First-principles data

HSE06 run on Ca3MgRh4N4 [I-42m] finished: volume per atom = 15.4 A^3/atom
r²SCAN+D3(BJ)+SOC run on TiNb2CN2 [I4/mmm] finished: volume per atom = 10.5 A^3/atom
BEEF-vdW run on AgLaPtAu [R3m] finished: volume per atom = 23.2 A^3/atom
r2SCAN run on CoCuSn2 [P-3m1] finished: volume per atom = 17.6 A^3/atom
PBEsol run on MgCdZn2O4 [I-4m2] finished: volume per atom = 10.6 A^3/atom
LDA run on Cu2GaTlS4 [I-42m] finished: volume per atom = 19.4 A^3/atom
PET-MAD-S 1.6 (machine-learned potential) run on smithsonite (ZnCO3) [R-3c], at 3 GPa finished: volume per atom = 9.1 A^3/atom; vs measured: ZnCO3 (R-3c) at ambient pressure: volume 9.39 Å³/atom (diffraction)
PET-OMAD-S (machine-learned potential) run on InAl2NAs2 [P3m1] finished: volume per atom = 20.1 A^3/atom
GAM run on TiNbCo4Al2 [Pmm2] finished: volume per atom = 12.9 A^3/atom
MACE-MPA-0 (machine-learned potential) run on BaSrSe2O6 [R-3], +1% uniaxial strain along [1-100] finished: volume per atom = 18.8 A^3/atom
PBEsol run on BeZnSn2As4 [I-42m] finished: volume per atom = 23.4 A^3/atom
SG4 run on InAl [Pmmn] finished: volume per atom = 22.0 A^3/atom
MS1 run on CaZr2Pt2 [I4/mmm] finished: volume per atom = 22.9 A^3/atom
r2SCAN run on BeCN2 [I-4m2] finished: volume per atom = 9.4 A^3/atom
HSE06 run on Co4Sb3AsS4 [P1] finished: volume per atom = 15.9 A^3/atom
PET-OMat-S (machine-learned potential) run on V3Sn [P4/mmm] finished: volume per atom = 15.4 A^3/atom; vs measured: V3Sn (Pm-3n): volume 15.44 Å³/atom (diffraction)
PBEsol run on AlMo7 [P4/mmm] finished: volume per atom = 15.2 A^3/atom
PBEsol run on Cs2HgClBr3 [Immm] finished: volume per atom = 37.3 A^3/atom
PBEsol run on ilmenite zinc metastannate, -3% biaxial strain in the (0001) plane finished: volume per atom = 11.0 A^3/atom
r²SCAN+D3(BJ) run on AuAlS2 [Pccm] finished: volume per atom = 22.0 A^3/atom
PBEsol run on TaNb2W2V [Cmmm] finished: volume per atom = 16.1 A^3/atom
MACE-MPA-0 (machine-learned potential) run on Ta3NbMo3Pt [Pmmm] finished: volume per atom = 16.9 A^3/atom
PBEsol run on Mg2CdZnO4 [Pmmm] finished: volume per atom = 10.5 A^3/atom
r²SCAN+D3(BJ) run on layered perovskite NaLaTiO4 finished: volume per atom = 13.1 A^3/atom